Calculated properties

Compound; Space group; System; Functional; Cell volume per atom [Å^3/atom]; lab value
Pt2Te2Cl3F; P1; -; rVV10; 23.5; -
ZnHgTe2; P3m1, trigonal; +3% (11-20) biaxial strain; r²SCAN+SOC; 33.0; -
cadmoselite (cadmium(II) selenide); -; -1% (0001) biaxial strain; PET-OMat-S (machine-learned potential); 29.5; unstrained CdSe (P63mc): volume 28.05 Å³/atom (diffraction)
copper trifluoride; R-3c, rhombohedral; -1.2% (10-10) biaxial strain; DFT-r2SCAN; 11.6; -
TiFePt2; Fmmm, orthorhombic; -; DFT-HSE06; 14.6; -
MgZn5S6; P3m1; -; optB86b-vdW; 20.2; -
HfZr3Se6Te2; P3m1; -; r²SCAN+D3(BJ); 26.8; -
CdSnZn2Te4; C2/m, monoclinic; -; PET-OMat-S (machine-learned potential); 27.1; -
MgGa2PbN4; Pmm2; -; DFT-PBEsol; 13.2; -
aluminium niobate; Cmmm, orthorhombic; -; DFT-HSE06; 10.2; -
Rh2PtNiAl4; R-3m, rhombohedral; -; HISS; 13.0; -
YNi3Au2; P6/mmm, hexagonal; -; DFT-HSE06; 16.0; -
NbMoN; P4/nmm, tetragonal; -; AM05; 12.1; -
Ag2HgGeTe4; I-42m, tetragonal; +1.5% (100) biaxial strain; DFT-HSE06; 32.7; -
Si3H12GaN; R3m, rhombohedral; -; r²SCAN+D3(BJ); 11.8; -
Mo2Ru3Al2Rh; Amm2, orthorhombic; -; DFT-r2SCAN; 14.2; -
elemental silicon; C2/m, monoclinic; +2% strain applied along the [100] axis; DFT-PBEsol; 21.1; unstrained Si (Fd-3m): volume 20.02 Å³/atom (298 K, diffraction)
InBAl6N8; P3m1, trigonal; -; DFT-r2SCAN; 10.5; -
HfSnS2; R-3m, rhombohedral; -; HISS; 23.7; -
cadmium(II) telluride; -; -; MN15; 34.4; volume 34.01 Å³/atom (diffraction)
LiLuNiSn; F-43m, cubic; -1% (001) biaxial strain; DFT (LDA); 15.4; -
TaRhSn; F-43m; -; DFT (LDA); 18.7; -
ZrCo2Sb2; I4/mmm, tetragonal; -; r²SCAN+rVV10; 17.7; -
In2TeS; Pmn21, orthorhombic; -; DFT-PBEsol; 27.4; -